Compound, Space group, System, Method, Remark, Result, experimental value
dimagnesium tricarbide, Pnnm, (001) in-plane biaxial strain of +1%, hybrid DFT (HSE06), -, conduction-band effective mass 0.44 mₑ, -
NaGaTe2, I4/mcm, on the lattice of InGaTe2, DFT (PBEsol), -, C44 9.99 GPa; VRH Poisson's ratio 0.347, -
CaAl2Po4, I422, -, DFT (PBEsol), -, conduction-band effective mass 0.22 mₑ, -
ilmenite-type LiNbO3, R-3, "+2.25% uniaxial strain along [1-100], other dimensions held", hybrid DFT (HSE06), doubtful, conduction-band effective mass 2.20 mₑ, -
Pb4SiGe3, R3m, -, DFT-LDA, -, formation energy 0.35 eV atom⁻¹, -
AgAlMg₂Te₄, I4̄2m, -, hybrid DFT (HSE06), -, formation energy -0.76 eV atom⁻¹, -
Co₃CuNi₃, Cm, -, DFT (r2SCAN), -, net spin moment 1.08 μB/atom, -
As₇GaIn₆, R3, in the unit cell of In₆GaP₇, DFT (r2SCAN), -, bulk modulus K 93 GPa, -
As₂GaInORb₂, Cm, at 1 GPa, DFT (r2SCAN), -, volume 25.4 Å^3/atom, -
AgAl₃In₄, P4/mmm, -, vdW-DF3-opt1, -, volume 21.1 Å^3/atom, -
CoSi₃Zr₂, P6₃/mmc, -, DFT (PBEsol), -, volume 14.3 Å^3/atom, -
NbRu5Al4, P4/mmm, -, DFT (r2SCAN), -, density of states within about 0.2 eV of the Fermi energy 0.571 states/eV per atom, -
AgCd₅, I4/mcm, -, hybrid DFT (HSE06), -, formation energy -0.01 eV atom⁻¹, -
As₃Ba₂Pd₂Pt₂, I4̄m2, -, PET-MAD-S 1.6 (machine-learned potential), -, arithmetic mean of the Voigt and Reuss shear moduli 34.84 GPa; VRH-averaged elastic modulus E 92.66 GPa; C11 136.8 GPa; C12 59.06 GPa; C13 69.49 GPa; C33 149.4 GPa, -
AsIn₅P₂SnTe, P1, -, MACE-MPA-0 (machine-learned potential), -, formation energy -0.18 eV atom⁻¹, -
cobalt disilicide, P6/mmm, -, PBEsol+DMFT, -, largest persistent d-electron local moment in the paramagnet 0.288 μ_B; largest instantaneous d-electron local moment 1.437 μ_B; quasi-particle mass in units of the bare band mass 1.382, -
TiPtO4, Cmmm, -, SCAN+rVV10, -, formation energy -2.12 eV atom⁻¹, -
C₁₈H₁₄N₂O₂S₂, P2₁/c, -, rVV10, -, bulk modulus K 17 GPa, -
Ag₆Au₂In₃Pd, P3m1, in the unit cell of PdNi₆Au₂In₃, DFT (r2SCAN), -, density of states within about 0.4 eV of the Fermi energy 0.234 states/eV per atom, -
Sn2ZnS3, I4/mmm, -, r2SCAN+rVV10, without LO-TO splitting, maximum zone-center phonon frequency (no LO-TO splitting) 332 cm⁻¹, -
C₃H₉ClSi, P2₁/m, at 4 GPa, HSE06+D3, -, computed smallest direct gap 7.683 eV; directionally averaged hole effective mass (harmonic mean) 1.419 mₑ, -
C₁₀H₈Br₂F₂Sb₂Pt, P1̄, +2% biaxial (100) strain at constant perpendicular cell length, r2SCAN+D3(BJ), -, elastic strain energy 1.210 meV/atom; average in-plane stress (tensile positive) 0.685 GPa, -
Ba₄BiITe₂, I4/mmm, -, DFT (PBEsol), -, formation energy -1.58 eV atom⁻¹, -
Mg2Lu3In, Cmmm, -, DFT (PBEsol), -, density of states within about 0.2 eV of the Fermi energy 0.814 states/eV per atom, -
Mg4SSe2Te, C2, -, GW (G0W0 from HSE06), -, optical transition energy (median) 7.615 eV, -
Au₇Co, Fm3̄m, in the unit cell of Ir₇Co, BLYP, -, computed band gap 0.00 eV, -
Co8P8Te5Se3, P1, -3% biaxial strain in the (001) plane, hybrid DFT (HSE06), -, computed smallest direct gap 1.335 eV; directionally averaged hole effective mass (harmonic mean) 0.370 mₑ, -
B₂O₆PtSr, R3̄, -, DFT (PBEsol), doubtful: two programs disagree under PBEsol, absorption index k at 193 nm 0.660, -
Rb2TlPO4, Imm2, -, G0W0+BSE, -, optical transition energy (median) 8.890 eV, -
CoCu₄Ti, F4̄3m, -, PBEsol+DMFT, -, computed band gap 0.00 eV, -
Mg8SeTe7, R3m, -, hybrid DFT (HSE06), -, computed smallest direct gap 2.882 eV, -
β-tin(II) sulfide, Cmcm, "ε_[010] = -0.8%, uniaxial", rev-vdW-DF2, -, volume 24.0 Å^3/atom, unstrained SnS (Pnma): volume 24.31 Å³/atom (diffraction)